Calculated properties

* CdSc2Se4 in Fd-3m, no. 227, N_Se defect: HSE06 hybrid DFT E(0/-1) - E_VBM 0.04 eV, E_CBM - E(0/-1) 1.31 eV
* CsRb2CdH5 in I4/mcm, no. 140, Rb_Cs defect, in equilibrium with the phases into which the crystal would decompose: r2SCAN with HSE06 band edges defect formation enthalpy with the Fermi energy at midgap 0.05 eV
* CsSi(P2O7)F in P21, no. 4, V_F defect, in the growth that favours it most: r2SCAN with HSE06 band edges defect formation energy at the valence band maximum (q = +1) -2.45 eV, defect formation energy at the valence band maximum (q = 0) 2.45 eV, defect formation energy at the valence band maximum (q = -1) 8.08 eV
* ZnBeTe2 in Pmn21, no. 31, Zn_Te defect, site 2a at 0 0.1 0.38: r2SCAN+rVV10 with HSE06 band edges E(-1/-2) - E_VBM 1.88 eV, E_CBM - E(-1/-2) 0.69 eV
* ZrO2 in P42/nmc, Sc on Zr's site, in the growth that favours it most: r2SCAN with HSE06 band edges defect formation energy at the valence band maximum (q = +1) 0.11 eV, defect formation energy at the valence band maximum (q = 0) 2.00 eV, defect formation energy at the valence band maximum (q = -1) 2.88 eV
* defect chalcopyrite zinc thiogallate, (110) face, top layer a half-occupied layer of GaS2, then ZnGaS2: r2SCAN meta-GGA E − E_VBM of occupied surface states 0.89 eV, E_CBM − ESS (lowest unoccupied surface state) 0.12 eV, mean tensile surface stress (τ11 + τ22)/2 0.4 N/m
* BeZnGe2As4 in I-42m, no. 121, excess electron self-trapped as a small polaron: r2SCAN meta-GGA (remark: no self-trapped carrier was found) trapping energy 0.00 eV
* Y5Fe2Te2 in Cmcm, no. 63: r2SCAN+rVV10 average volume per atom 25.4 A^3/atom [expt.: volume 25.20 Å³/atom (diffraction)]
* Sr2MgTeO6 in C2/m, no. 12, Sr_Mg defect, in the growth that favours it most: r2SCAN with HSE06 band edges defect formation enthalpy with the Fermi energy at midgap 2.14 eV
* beta-silicon nitride in P63/m, no. 176, O_N–Si_N complex: HSE06 hybrid DFT pair binding energy (isolated defects minus complex) for O_N^{+1} + Si_N^{+1} ⇌ (O_N-Si_N)^{+2} -0.68 eV, pair binding energy (isolated defects minus complex) for O_N^{+1} + Si_N^{-1} ⇌ (O_N-Si_N)^{0} 0.73 eV
* Sc0.5Ga0.5TaO4 in P2/c, no. 13, randomly mixed alloy: r2SCAN meta-GGA average volume per atom 11.1 A^3/atom
* A15 Nb3Al in Pm-3n, (100) surface, ending in half a plane of Nb over Nb2Al: r2SCAN meta-GGA mean tensile surface stress (τ11 + τ22)/2 1.9 N/m
* Sn(PF6)F in P1, no. 1, Cu_i defect: HSE06 hybrid DFT E(+3/+2) - E_VBM 0.42 eV, E_CBM - E(+3/+2) 5.82 eV, E(+2/+1) - E_VBM 1.57 eV, E_CBM - E(+2/+1) 4.67 eV, E(+1/-1) - E_VBM 4.31 eV, E_CBM - E(+1/-1) 1.94 eV
* Bi2IrO6 in Pc, no. 7, (010) face, top layer O, then O and O: r2SCAN meta-GGA WF 5.96 eV
* tetragonal yttrium oxyfluoride, neutral V_O defect, O-rich: r2SCAN meta-GGA energy of formation 7.06 eV
* GaP (gallium phosphide), N diffusing interstitially, zinc-blende, neutral charge state, unpaired electrons: 1: RPA+ on r2SCAN's orbitals (remark: r2SCAN's gap at that k-point is only 0.34 eV in one structure, and the RPA is unsure at small gaps; The program warned of lost_moment) 3D migration barrier 1.53 eV
* zinc-blende cadmium telluride, Ag_Cd defect, in the growth that favours it most: r2SCAN+rVV10 with HSE06 band edges defect formation energy at the valence band maximum (q = 0) 0.89 eV, defect formation energy at the valence band maximum (q = -1) 1.07 eV
* zinc-blende InP in F-43m, C on P's site next to Mg on In's site: HSE06 hybrid DFT pair binding energy (isolated defects minus complex) for C_P^{-1} + Mg_In^{-1} + h⁺ ⇌ (C_P-Mg_In)^{-1} 0.03 eV, pair binding energy (isolated defects minus complex) for C_P^{-1} + Mg_In^{-1} ⇌ (C_P-Mg_In)^{-2} -0.41 eV
* GeSiS3 in P21/c, no. 14, vanadium atom occupying a Ge lattice site: r2SCAN+rVV10 with HSE06 band edges (remark: further charges may be stable) N_unpaired (q = +1) 2, N_unpaired (q = 0) 3, N_unpaired (q = -2) 3
* Mn3Cl7F in Cm, no. 8: r2SCAN+U+rVV10 theoretical band gap of the insulating spin channel 3.54 eV
* Ag2InGaTe2Se2 in C2, no. 5, V_Te defect: DD-RSH-CAM (remark: further charges may be stable) E(+2/0) - E_VBM 0.57 eV, E_CBM - E(+2/0) 0.90 eV
* ζ-dimanganese nitride, dilute O_N defect: r2SCAN meta-GGA (remark: with a chemical potential of -1.41 eV for the replaced atom) solution energy relative to the elemental solute -2.96 eV
* α-quartz silica in P3221, no. 154, F_O–V_O complex: PBE0 pair binding energy (isolated defects minus complex) for F_O^{+1} + V_O^{0} ⇌ (F_O-V_O)^{+1} 0.23 eV, pair binding energy (isolated defects minus complex) for F_O^{-1} + V_O^{0} ⇌ (F_O-V_O)^{-1} 0.21 eV
* RhIn3 in P42/mnm, no. 136, (100) face, top layer 2 In, then RhIn2 and, on the other side, top layer RhIn2, then RhIn2: r2SCAN meta-GGA mean specific surface energy 0.97 J/m^2, isotropic part of the mean tensile surface stress 1.2 N/m
* face-centered cubic gold, dilute limit of Ag doping: r2SCAN meta-GGA (remark: it replaces Au) solution energy relative to the elemental solute -0.23 eV, ΔH_soln (at solute saturation) 0.02 eV, solute misfit volume -0.4 Å³ per solute atom, strongest impurity–vacancy binding energy (vacancy on a neighbouring site) -0.04 eV
* BaYMn2O5 in P4/mmm, no. 123, neutral V_Ba defect, Ba-rich: r2SCAN+U unrelaxed defect formation energy 6.42 eV, total magnetic moment change ΔM 0.0 μB
* beta-mercury sulfide in F-43m, no. 216: r2SCAN+rVV10 formation enthalpy -0.20 eV per atom [expt.: formation enthalpy -53.97 kJ/mol (black, 298.16 K)]
* GeAs2Se4 in R-3m, (10-17) surface, ending in half a plane of GeAs2Se2 over Se, from the bulk band edges: r2SCAN+rVV10 E_vac − E_CBM 4.37 eV
* La2Ni4SnSb3 in P-4m2, no. 115, (100) face, top layer LaNi2SnSb, then LaNi2Sb2: r2SCAN meta-GGA WF 3.98 eV
* K5Na3Mo4O16 in P1, no. 1, H_i defect, in the growth that favours it most: r2SCAN with HSE06 band edges defect formation energy at the valence band maximum (q = +1) -2.32 eV, defect formation energy at the valence band maximum (q = 0) 2.15 eV, defect formation energy at the valence band maximum (q = -1) 6.40 eV
* Ca3SeS2 in P-3m1, no. 164, Ca_i defect: r2SCAN with HSE06 band edges (remark: further charges may be stable) E(+2/+1) - E_VBM 2.92 eV, E_CBM - E(+2/+1) 0.19 eV, E(+1/0) - E_VBM 3.06 eV, E_CBM - E(+1/0) 0.05 eV
* Cd2Sn2SbP3 in C2, no. 5: r2SCAN+rVV10 with HSE06 band edges p-type Fermi-level pinning energy relative to the valence band maximum 0.08 eV, depth of the n-type pinning level below EC -0.31 eV